1. Al₃CoCuHf₃Rh (P6̄): MACE-MPA-0 (machine-learned potential) volume 16.2 Å³ per atom
2. L12 Rh₃Ti: DFT (PBEsol) volume 13.7 Å³ per atom; vs observed: volume = 13.96 Å³/atom (diffraction)